Mg13Ir3 (R-3c): calculated and measured properties

### Volume
| source | value | notes |
|---|---|---|
| r2SCAN | 19.44 Å³/atom | calculated |
| measured | 19.68 Å³/atom | diffraction |